DFT results

Q: What does optPBE-vdW give for ordered Hf0.25Zr0.5Ti0.25O2 [No. 111] (+1% (100) biaxial strain, out-of-plane dimension fixed)?
A: The E(ε) − E(0) is 3.131 meV atom⁻¹ and the mean in-plane stress σ_∥ (positive = tensile) is 4.810 GPa.

Task: estimate the OFR2 result for Rb2ZnSiTe4 [No. 121].
Answer: hole effective mass (harmonic mean over directions) 0.721 mₑ

Q: What does r2SCAN give for tetragonal yttrium phosphate?
A: The formation energy is -3.3 eV atom⁻¹.

Q: What does HSE06 give for CsMg4SbBi2 [No. 123]?
A: The theoretical minimum direct band gap is 1.324 eV.

Task: estimate the r2SCAN result for KAlSbH [No. 160] (+2% (0001) biaxial strain, out-of-plane dimension fixed).
Answer: lowest Γ-point phonon frequency excluding acoustic modes (imaginary reported as negative) 79.25 cm-1, ε_∞ (isotropic average) 6.158, directionally averaged long-wavelength refractive index 2.482 and signed birefringence (n_ε − n_ω) -0.676

Q: What does r2SCAN give for RbBr3 (rubidium tribromide) [No. 2] (lattice parameters set to KBr3 values)?
A: The lowest Γ-point phonon frequency excluding acoustic modes (imaginary reported as negative) is 17.96 cm-1.

Q: What does SevenNet-0 (machine-learned potential) give for NaCaScF6 [No. 143]?
A: The lowest Γ-point phonon frequency excluding acoustic modes (imaginary reported as negative) is 63.59 cm-1.

Task: estimate the rVV10 result for MgNbVO2F8 [No. 8] (remark: without LO-TO splitting).
Answer: maximum zone-center phonon frequency (no LO-TO splitting) 1065 cm-1

Q: What does SevenNet-0 (machine-learned potential) give for BaCaNi [No. 11] (+1% axial strain in the [100] direction) (remark: doubtful: it relaxed to a cell whose proportions differ from the given one's by over 8%; without LO-TO splitting)?
A: The maximum zone-center phonon frequency (no LO-TO splitting) is 178 cm-1.

Task: estimate the PBEsol result for Sc3GaO [Pmmm].
Answer: formation energy -1.5 eV atom⁻¹

Task: estimate the HSE06 result for NaScRuH6 [F-43m].
Answer: theoretical minimum direct band gap 3.950 eV and hole effective mass (harmonic mean over directions) 5.238 mₑ

Task: estimate the r2SCAN+D3(BJ) result for S (sulfur) [No. 20].
Answer: mean atomic volume 25 Å³/atom
In the lab, S (Fddd) shows a volume of 26.15 Å³/atom (293 K, diffraction).